LiBaAgGeS4 in P-42_1m by r²SCAN+rVV10 → mean atomic volume 22.7 A^3/atom
NaBiTe2 in Fd-3m by r²SCAN+rVV10 → shear modulus of elasticity 20 GPa, elastic modulus 50 GPa
NaLa3O5 in R-3m by r²SCAN → net magnetic moment μ 0.00 μ_B/atom
NaB3C2N2 in P-6, (0001)-oriented surface by r²SCAN (remark: may be polar) → surface formation energy 0.39 J/m²
TiAl2Ge in I4/mmm by r²SCAN → shear modulus of elasticity 81 GPa, elastic modulus 199 GPa
B2CS in I-42d by HSE06 → theoretical smallest valence-to-conduction band separation at the same k-point 2.21 eV, density ρ 3.13 g/cc, E_compound − E_competing phases 81 meV per atom
ordered Mg0.5Cd0.5As2 in F222, (101)-oriented surface by r²SCAN → E_vac − E_VBM 4.76 eV
cubic Laves phase ZrZn2 by r²SCAN → mean atomic volume 16.6 A^3/atom; vs measured: volume = 16.86 Å³/atom (diffraction)
Sm3Ni3Sb4 in I-43d by r²SCAN → density ρ 8.47 g/cc, E_compound − E_competing phases 36 meV per atom, total DOS at the Fermi energy 0.62 per eV per atom
NaLaTa2O7 in Imma, (101) surface by PBEsol → surface formation energy 1.24 J/m²
OsIr2 in Cmcm, (001)-oriented surface by r²SCAN+rVV10 → surface formation energy 3.12 J/m²
Ti7Ta5Pd16 in Pmmm by r²SCAN → compression modulus 185 GPa
Ga5Al6SbAs10 in Imm2, (010)-oriented surface by r²SCAN → surface formation energy 0.63 J/m²
Na2Mg2Zr4Ru3 in I4/mmm by r²SCAN (remark: the magnetic order is undecided) → net magnetic moment μ 0.00 μ_B/atom
Li2Si7As6 in C2/m by HSE06 → theoretical smallest valence-to-conduction band separation at the same k-point 1.24 eV
Ti4S9 in R-3m by r²SCAN+rVV10 → density ρ 3.19 g/cc, E_compound − E_competing phases 148 meV per atom, atomization energy per atom 4.90 eV per atom, total DOS at the Fermi energy 0.38 per eV per atom
La8Ge5Se in I-4, Va_Se^0 by r²SCAN → vacancy-induced Δμ_tot 0.00 Bohr magnetons
TlNbF6 in R-3 by a fit to the RPA's screening (on r²SCAN's bands) → screening parameter μ 1.35 Å⁻¹
ZnTaNbO6 in Pbcn, (010) surface by r²SCAN → ΔE_ads of undissociated H2 at the r²SCAN level -0.06 eV
SrCaZn2O4 in P2_1/m, (101)-oriented surface by r²SCAN → E_vac − E_VBM 4.68 eV
CaNiO3 in Pnma by r²SCAN → net magnetic moment μ 0.00 μ_B/atom
Tl8Ru8O27 in P-4m2 by r²SCAN → largest local moment 1.11 Bohr magnetons, magnetization 0.00 T, magnitude of the spin polarization at the Fermi level 0.00 %, energy of the lowest non-ferromagnetic order relative to the ferromagnetic state -40 meV per magnetic atom
ZnIn11N12 in P31m, (0001) surface by r²SCAN → surface formation energy 1.57 J/m²
palmierite-type Sr3V2O8 by r²SCAN → density ρ 4.48 g/cc, E_compound − E_competing phases -89 meV per atom, atomization energy per atom 5.99 eV per atom